Simulation summary

(001) tetragonal Sr3Ag8TiNb3O13 surface (P4/nmm) by r²SCAN+rVV10 => surface formation energy 0.7 J/m^2
tetragonal Ir2Pd4Ge (P4/mmm) by r²SCAN => mean atomic volume 15 A^3/atom
Mg6GaGe2 (P-62m) by r²SCAN => bulk modulus B_0 56 GPa
cubic Ba3Ta4O12 (Im-3m) by r²SCAN => density ρ 8.33 g cm⁻³, formation energy with respect to competing phases 26 meV/atom, cohesive energy (E_coh) 7.00 eV per atom, total density of states (TDOS) at E_F 0.18 per eV per atom
K2MnV2O7 (P-421m) by r²SCAN+U => density ρ 2.81 g cm⁻³, formation energy with respect to competing phases -13 meV/atom
rhombohedral ScTe (scandium monotelluride) (R-3m) by r²SCAN+rVV10 => mean atomic volume 25 A^3/atom [expt.: ScTe (P63/mmc): volume 24.71 Å³/atom (293 K, diffraction)]
cubic In3AlAs4 (P-43m) by HSE06 => calculated band gap 1.0 eV
MgO (Fm-3m), temperature: 300, grain: 20 by Boltzmann equation in PET-MAD, on a structure that the potential relaxed and DFT didn't => average lattice thermal conductivity at 300 K for a grain size of 20 nm (BTE, machine-learning potential) 20.39 W/m·K
hexagonal LiAl3B8 (P6/mmm), spin-orbit: if heavy by r²SCAN => ω_ln 56.0 meV, clean-limit λ_L (r2SCAN, SOC-corrected where applicable) 39 nm, r2SCAN superconducting coherence length in the clean limit, including any spin-orbit correction 956 nm, spread of the SC gap Δ(k) over the FS (r2SCAN, incl. any SOC correction) 282 %, λ⟨ω²⟩ (r2SCAN, with any SOC correction) 2190 meV²
rhombohedral ScNbN2 (R-3m) by PBEsol => bulk modulus B_0 275 GPa
tetragonal YMg4Nb3 (P4/mmm), spin-orbit: if heavy by anisotropic Eliashberg theory in r²SCAN => anisotropic Migdal–Eliashberg critical temperature T_c (r²SCAN, SOC-corrected where applicable) 2.2 K
orthorhombic VO (vanadium(II) oxide) (Pbcm), temperature: 300, grain: 2 by Boltzmann equation in r²SCAN (remark: without scattering by spins) => directionally averaged lattice thermal conductivity κ_L at 300 K from the r2SCAN phonon BTE 38.74 W/m·K, lattice thermal conductivity along the least conductive direction at 300 K (BTE, r2SCAN) 33.21 W/m·K, κ_ph anisotropy ratio (max/min, 300 K, r2SCAN-BTE) 1.46, average lattice thermal conductivity at 300 K for a grain size of 2 nm (BTE, r2SCAN) 2.45 W/m·K
hexagonal GeSiBr (P63/mmc) by HSE06 => calculated direct gap E_g^dir 1.38 eV
orthorhombic Ni2Cu2H3 (Cmmm) by r²SCAN => net spin moment 0.0 μ_B/atom
Ti4Re3 (I4/mmm) by PBEsol => formation energy -0.3 eV per atom
orthorhombic AgSi2SbAs2 (Cmc21) by HSE06+D3 => calculated direct gap E_g^dir 1.08 eV, density ρ 5.23 g cm⁻³, formation energy with respect to competing phases 165 meV/atom
orthorhombic Sc2Au3Ga5 (Cmc21) by PBEsol => electron-phonon resistivity at 300 K along the direction of highest conductivity 18.73 μΩ cm, ratio of the resistivity along the least conductive direction to that along the most conductive 3.91, electron-phonon resistivity at 77 K in the Ziman approximation 6.53 μΩ cm, phonon-limited TCR at 300 K 0.352 % per K, Drude relaxation time at 300 K 11.9 fs, unscreened plasma energy ħω_p calculated with the PBEsol functional 3.44 eV
Cd2SbAs (Pca21), temperature: 600, carriers: electrons, doping: 19 by r²SCAN => ratio of POP to total scattering rate for electrons in the pristine crystal at T = 600 K 89 %, electron POP scattering rate at 600 K (undoped crystal) 52.0 per ps, electrical conductivity at an electron concentration of 10¹⁹ cm⁻³ and 600 K (AMSET) 195 S/cm, deformation potential Ξ of the conduction band 3.0 eV, high-frequency dielectric constant ε_∞ used in the AMSET calculation 19.4
(013) orthorhombic Nb19Ge5 surface (Pmmm) by r²SCAN => surface formation energy 2.2 J/m^2
cubic Li12MgZn12In4Ge16 (I-43m) by r²SCAN => reflectance contrast between polarisations at 633 nm 0 points, a* − b* 2.0
tetragonal Ag2BeGeS4 (I-4) by HSE06 => mean atomic volume 20 A^3/atom
GaAl4B6 (R-3m), spin-orbit: if heavy by anisotropic Eliashberg theory in r²SCAN => anisotropic Migdal–Eliashberg critical temperature T_c (r²SCAN, SOC-corrected where applicable) 8.8 K
LuBO3 (Cmcm), (310) surface by r²SCAN => surface formation energy 0.9 J/m^2
orthorhombic Ta2Ge (Pnma) by r²SCAN => G-modulus 108 GPa, elastic modulus (E) 277 GPa